{"compound": "MgNbVO₂F₈", "space_group": "#8", "system": "uniaxial strain ∥ [100]: +3.6%", "method": "BEEF-vdW", "volume per atom [Å³ per atom]": 16}
{"compound": "K₂NaLiZn₂Se₄", "space_group": "#21", "method": "DFT (r2SCAN)", "lowest ω_opt(Γ) (< 0 if imaginary) [1/cm]": 65.02, "average high-frequency dielectric constant": 4.687, "polarization-averaged long-wavelength refractive index": 2.165}
{"compound": "Na₂In₂OSe₃", "space_group": "#5", "method": "DFT (r2SCAN)", "calculated min. direct gap [eV]": 1.733}
{"compound": "Ca₂CdTeO₆", "space_group": "#146", "method": "hybrid DFT (HSE06)", "ΔEf [eV per atom]": -2.0}
{"compound": "ordered Zr₂Sn₀.₇₅Ge₀.₂₅", "space_group": "#89", "method": "hybrid DFT (HSE06)", "volume per atom [Å³ per atom]": 22}
{"compound": "TiN", "space_group": "#189", "method": "GFN1-xTB (tight binding)", "remark": "without LO-TO splitting", "highest phonon wavenumber at q = 0 (without LO–TO splitting) [1/cm]": 538}
{"compound": "YSc2InN4", "space_group": "I4/mmm", "method": "DFT (r2SCAN)", "lattice constant a [Å]": 4.673, "unit-cell edge length c [Å]": 9.267, "volumetric mass density [g/cc]": 5.737, "mean nearest-neighbour (NN) spacing [Å]": 2.314}
{"compound": "WSi₂", "space_group": "#70", "method": "HISS", "calculated band gap [eV]": 0.0, "measured": "WSi2 (hexagonal, P6222): band gap = 0.4 eV (film, from temperature dependence of resistivity, resistivity versus temperature)"}
{"compound": "TaCoIrAl", "space_group": "Pmmm", "method": "MACE-MPA-0 (machine-learned potential)", "remark": "doubtful: the cell is unstable against strain in DFT", "G_VRH [GPa]": 78.01, "E_Hill [GPa]": 212.1, "Poisson's ratio (Hill)": 0.359, "polycrystalline P-wave velocity [km s⁻¹]": 5.141, "polycrystalline shear wave velocity [km s⁻¹]": 2.409, "Debye temperature from elastic constants [K]": 333.6}
{"compound": "CaZn₄Se₄Te", "space_group": "#44", "system": "[100], [010] shear strain component = +1.5%", "method": "DFT (PBEsol)", "calculated band gap [eV]": 1.0}
{"compound": "Cs₂RbTlPd₂S₄", "space_group": "#8", "system": "[001], [010] shear strain component = +3.38%", "method": "PET-OMAD-S+D3(BJ) (machine-learned potential)", "energy difference ΔE with respect to the unstrained lattice [meV per atom]": 3.243, "shear stress [GPa]": 1.217}
{"compound": "H₄SnP₂F₂", "space_group": "#12", "method": "r2SCAN+D3(BJ)", "average P-site bond length (2 nearest neighbors) [Å]": 1.409}
{"compound": "Mg₂BiS", "space_group": "#166", "method": "hybrid DFT (HSE06)", "bulk elastic modulus [GPa]": 58}
{"compound": "Na₆Ga₂As₃P", "space_group": "#8", "system": "at the lattice parameters of Na₆Al₂As₃P", "method": "DFT (r2SCAN)", "mean nearest-neighbour (NN) spacing [Å]": 2.687, "average Ga-site bond length (4 nearest neighbors) [Å]": 2.503}
{"compound": "Ta₄Pt", "space_group": "#12", "method": "optB88-vdW", "DOS within ~0.4 eV of EF [states/eV per atom]": 0.861}
{"compound": "ordered ZnSe₀.₅Te₀.₅", "space_group": "#156", "method": "PET-OMAD-S (machine-learned potential)", "volume per atom [Å³ per atom]": 25}
{"compound": "MgLaCu₂Al", "space_group": "#119", "method": "PET-OMat-S (machine-learned potential)", "G_VRH [GPa]": 16.98, "E_Hill [GPa]": 46.96, "elastic constant C11 [GPa]": 75.55, "elastic constant C12 [GPa]": 64.69, "elastic constant C13 [GPa]": 58.16, "elastic constant C33 [GPa]": 88.57}
{"compound": "HfZrSe₂Te₂", "space_group": "#8", "system": "-3% (100) biaxial strain", "method": "optB88-vdW", "DOS within ~0.2 eV of EF [states/eV per atom]": 0.237}
{"compound": "ScS", "space_group": "#194", "method": "DFT (r2SCAN)", "volume per atom [Å³ per atom]": 18, "measured": "ScS (Fm-3m): volume = 17.23 Å³/atom (diffraction)"}
{"compound": "BaCuBSe₃", "space_group": "#12", "system": "pressurized to 6 GPa", "method": "MACE-MPA-0 (machine-learned potential)", "volume per atom [Å³ per atom]": 22}
{"compound": "NaNbTe2", "space_group": "P-6m2", "method": "PET-OMat-S (machine-learned potential)", "elastic constant C44 [GPa]": 13.65, "Poisson's ratio (Hill)": 0.295, "polycrystalline P-wave velocity [km s⁻¹]": 3.564, "polycrystalline shear wave velocity [km s⁻¹]": 1.922, "Debye temperature from elastic constants [K]": 215.1}
{"compound": "ilmenite-type MgTiO₃", "method": "DFT (r2SCAN)", "lattice constant a [Å]": 5.055, "unit-cell edge length c [Å]": 13.87, "volumetric mass density [g/cc]": 3.903, "mean nearest-neighbour (NN) spacing [Å]": 1.906, "average distance from Ti to its 6 nearest neighbors [Å]": 1.985, "measured": "a = 5.054, c = 13.905 Å (geikielite, powder, 298 K, after cooling from 890 C, X-ray diffraction), density = 3.85 g/cm³"}
{"compound": "BaFeSO", "space_group": "P21/m", "method": "HSEsol", "largest local spin magnetic moment μ_spin [μ_B]": 3.481}
{"compound": "CaMnF₆", "space_group": "#148", "system": "+1.5% (0001) biaxial strain, out-of-plane dimension fixed", "method": "DFT (PBEsol)", "lowest ω_opt(Γ) (< 0 if imaginary) [1/cm]": 66.03}
{"compound": "YO2", "space_group": "P-1", "method": "hybrid DFT (HSE06)", "volume per atom [Å³ per atom]": 13, "measured": "YO2 (P21/c): volume = 17.16 Å³/atom (diffraction)"}
{"compound": "HgZn₄SSe₄", "space_group": "#160", "system": "+0.5% (10-10) biaxial strain", "method": "Stillinger-Weber (force field)", "remark": "without LO-TO splitting", "highest phonon wavenumber at q = 0 (without LO–TO splitting) [1/cm]": 430}
{"compound": "bct Si", "space_group": "#139", "system": "pressurized to 2 GPa", "method": "hybrid DFT (HSE06)", "lattice constant a [Å]": 6.593, "unit-cell edge length c [Å]": 3.815, "volumetric mass density [g/cc]": 2.250, "mean nearest-neighbour (NN) spacing [Å]": 2.323, "distance from silicon to the closest atom in its first coordination shell [Å]": 2.323, "longest Si–neighbour distance in the first coordination sphere [Å]": 2.359, "measured": "Si (diamond, Fd-3m) at ambient pressure: density = 2.34 g/cm³ (theoretical (fully dense))"}
{"compound": "ordered Na₀.₅Li₁.₅Te", "space_group": "#115", "method": "DFT (r2SCAN)", "volumetric mass density [g/cc]": 3.271, "mean nearest-neighbour (NN) spacing [Å]": 2.890, "lattice constant a [Å]": 4.748, "unit-cell edge length c [Å]": 6.732, "average Te-site bond length (8 nearest neighbors) [Å]": 2.912}
{"compound": "SrNiF₆", "space_group": "#166", "system": "pressurized to 12 GPa", "method": "M11", "calculated band gap [eV]": 9.6}
{"compound": "MgCd₂S₂Te", "space_group": "#156", "system": "pressurized to 6 GPa", "method": "MS2", "calculated min. direct gap [eV]": 0.451}
{"compound": "TiHfC2", "space_group": "R-3m", "system": "on the lattice of TiVC2", "method": "LAK", "DOS within ~0.2 eV of EF [states/eV per atom]": 0.113}
{"compound": "Ge₆S₂Te₃Se", "space_group": "#8", "method": "PET-MAD-S 1.6 (machine-learned potential)", "bulk elastic modulus [GPa]": 29}